Simulation summary

copper(II) metavanadate [P$\bar{1}$], under biaxial strain of -1.5% in the (010) plane by PBEsol => atomic volume 11.6 Å³ per atom
HfTiN$_2$ [P$\bar{6}$m2] by PET-MAD-S 1.6 (machine-learned potential) => atomic volume 10.5 Å³ per atom
HInO$_2$ [Pmn2$_1$], (001)-plane biaxial strain: -3.6%, cell clamped out of plane by PBEsol (remark: doubtful) => harmonic average of the effective mass of holes over crystal directions 1.447 mₑ
ThRu2Ga2 [I4/mmm] by AM05 => near-Fermi-level density of states (DOS, window half-width ≈ 0.2 eV) 0.446 states/eV per atom
MgHgZn2S4 [P3m1], P3m1 order with 40% unlike pairs by r2SCAN => atomic volume 21.8 Å³ per atom
TiFeO3 [R3c], on the lattice of ScFeO3 by HSE06 => magnetization M 0.80 μB/atom
ScAg$_2$Al [Fm$\bar{3}$m] by PET-MAD-S 1.6 (machine-learned potential) => formation enthalpy -0.33 eV per atom
Ti$_2$Nb$_2$VN$_5$ [R3m], under biaxial strain of +0.5% in the (0001) plane by LDA => lattice parameter a 2.992 Å, lattice parameter c 36.73 Å, density 7.042 g/cc, mean distance to the closest neighbouring atom 2.096 Å, distance from vanadium to the closest atom in its first coordination shell 2.051 Å, distance from V to its farthest first-shell neighbor 2.079 Å
titanium monosulphide [P6$_3$/mmc], under biaxial strain of +0.75% in the (0001) plane by LDA => lattice parameter a 3.207 Å, lattice parameter c 6.315 Å, density 4.719 g/cc, mean distance to the closest neighbouring atom 2.433 Å, distance from titanium to the closest atom in its first coordination shell 2.433 Å, distance from Ti to its farthest first-shell neighbor 2.433 Å; vs experiment: unstrained TiS (P63/mmc): a = 3.3, c = 6.44 Å (diffraction); unstrained TiS (hexagonal, P63/mmc): density = 4.46 g/cm³ (theoretical density)
In3GaSe2S2 [P3m1] by PBE+D3(BJ) => formation enthalpy -0.53 eV per atom
Ru$_4$Ge$_3$Pb [R3] by PET-OMat-S (machine-learned potential) => atomic volume 15.9 Å³ per atom
CaHfRu$_4$Ge$_4$ [C2/m], +3.6% shear, axes [001] and [010] by MS2 => near-Fermi-level density of states (DOS, window half-width ≈ 0.2 eV) 0.500 states/eV per atom
Mo$_4$S$_7$Se [Cm], ε_[010] = +1%, uniaxial by r2SCAN+D3(BJ) => elastic strain energy 1.088 meV/atom, uniaxial stress (+ tensile, − compressive) 2.033 GPa
NiIrGe [P4/nmm] by PBEsol => atomic volume 13.1 Å³ per atom
rocksalt boron nitride by CHGNet 0.3.0 (machine-learned potential) => atomic volume 5.6 Å³ per atom; vs experiment: BN (F-43m): volume = 5.91 Å³/atom (diffraction)
InGa$_3$AlSb$_5$ [Imm2] by PBE => formation enthalpy -0.15 eV per atom
Pb$_3$CdS$_4$ [R$\bar{3}$m] by PBEsol => formation enthalpy -0.54 eV per atom
KLiNb$_2$O$_6$ [R3] by PBEsol0 => computed bandgap energy 4.82 eV
iron monosilicide [Fm$\bar{3}$m] by PBE (remark: not the ground state) => density 5.255 g/cc, mean distance to the closest neighbouring atom 2.367 Å, lattice parameter a 4.734 Å, minimum nearest-neighbour distance for Fe 2.367 Å; vs experiment: FeSi (P213): density = 6.16 g/cm³ (X-ray)
RhCuAl$_2$ [P4/mmm] by PBEsol => lattice parameter a 2.971 Å, lattice parameter c 5.959 Å, density 6.957 g/cc, mean distance to the closest neighbouring atom 2.574 Å, distance from aluminum to the closest atom in its first coordination shell 2.573 Å, distance from Al to its farthest first-shell neighbor 2.578 Å
Zr$_3$Ti$_2$Si$_3$ [P6$_3$/mcm] by r2SCAN => near-Fermi-level density of states (DOS, window half-width ≈ 0.4 eV) 0.543 states/eV per atom
Si2C3 [I-4m2] by PET-OMAD-S (machine-learned potential) => atomic volume 9.4 Å³ per atom
Sc$_3$Ga$_2$Al$_3$N$_8$ [Cm] by r2SCAN => density 4.925 g/cc, mean distance to the closest neighbouring atom 2.045 Å, lattice parameter a 9.548 Å, b lattice parameter 4.361 Å, lattice parameter c 8.423 Å, ∠(a, c) of the conventional cell 116.0 degrees
TaVCN [R3m] by rSCAN => near-Fermi-level density of states (DOS, window half-width ≈ 0.2 eV) 0.406 states/eV per atom, mean carrier speed at the Fermi energy 4.816 10⁵ m/s